Computed values

Cd2ZnSSe2 (I-4m2), (100) face, d_slab = 10.5 Å / PBE / calculated Eg: 1.36 eV
nantokite (CuCl), (110) face, d_slab = 9.4 Å / PBEsol / calculated Eg: 1.10 eV [lab value: bulk CuCl (F-43m): band gap 3.4 eV (direct)]
LaZn3Si2 (P6/mmm) / r²SCAN+D4 / calculated Eg: 0.00 eV
K4HfZrF12 (C2) / HSE06 / calculated Eg: 8.21 eV
BaSrZnWO6 (F-43m) / WC / calculated Eg: 2.92 eV [lab value: BaSrZnWO6 (Fm-3m): band gap 3.5 eV (powder, 295 K, diffuse reflectance)]
GeSSe (P3m1), 2D sheet, 1-layer / r2SCAN / calculated Eg: 0.40 eV
BaIn4, slab cut parallel to the (100) plane, ≈7-Å-thick layer / PBE / calculated Eg: 0.00 eV
MgSnSSe (R3m) / PBE / calculated Eg: 0.35 eV
BiSbTe3 (R3m) / PBE+D3(BJ) (remark: doubtful: the gap is so narrow that the bands may be crossed or inverted) / calculated Eg: 0.07 eV
diamond cubic Si, (001) face, film thickness: 8.2 Å, termination: H / PBEsol / calculated Eg: 1.38 eV [lab value: bulk Si (diamond structure, Fd-3m): band gap 1.12 eV]
SiO2 (P6422) / HSE06@PBE / calculated Eg: 7.38 eV [lab value: SiO2 (phase not stated): band gap 9.0 eV (indirect)]
alpha-Zr, (0001) face, d_slab = 7.7 Å / PBEsol / calculated Eg: 0.00 eV [lab value: bulk Zr (hexagonal, P63/mmc): band gap 0 eV (a metal, no gap)]
Sb2Se3 (Pnma) / HSE06 / calculated Eg: 1.25 eV [lab value: band gap 1.2 eV (300 K)]
wurtzite MgTe, (10-10) face, d_slab = 4.0 Å / LDA / calculated Eg: 2.71 eV [lab value: bulk MgTe (β, wurtzite, P63mc): band gap 3.49 eV (direct)]
beta-GaN, (110) face, d_slab = 11.3 Å / LDA / calculated Eg: 1.46 eV [lab value: bulk GaN (F-43m): band gap 3.28 eV]
Co3Ni2Si10 (C2/m), (001) face, d_slab = 8.0 Å / r2SCAN / calculated Eg: 0.00 eV
BPS4 (I-4) / HSE06@PBE / calculated Eg: 3.28 eV [lab value: BPS4 (alloy, Ibam): band gap 3.3 eV (UV-vis-NIR spectroscopy)]
TaW2Mo (Cmm2), (010) face, d_slab = 6.8 Å / r2SCAN / calculated Eg: 0.00 eV
GdTl3 (Pm-3m), (111) face, d_slab = 5.5 Å / PBEsol / calculated Eg: 0.00 eV
HgZnSSe (R3m), (11-20) face, d_slab = 8.1 Å / HSE06@PBE / calculated Eg: 2.11 eV
PtNi2, slab cut parallel to the (110) plane, roughly 8 Å in thickness, a {100} face of the cubic parent, outermost platinum substituted with iron / PBEsol / calculated Eg: 0.00 eV
periclase (MgO), (110) face, d_slab = 14.9 Å / HSE06@PBE / calculated Eg: 3.73 eV [lab value: bulk MgO (Fm-3m): band gap 7.77 eV (reflectance)]
Si3Ge3N8 (Pm) / HSE06@PBE / calculated Eg: 4.54 eV
PdAu2 (I4/mmm), (001) face, d_slab = 6.0 Å / PBEsol / calculated Eg: 0.00 eV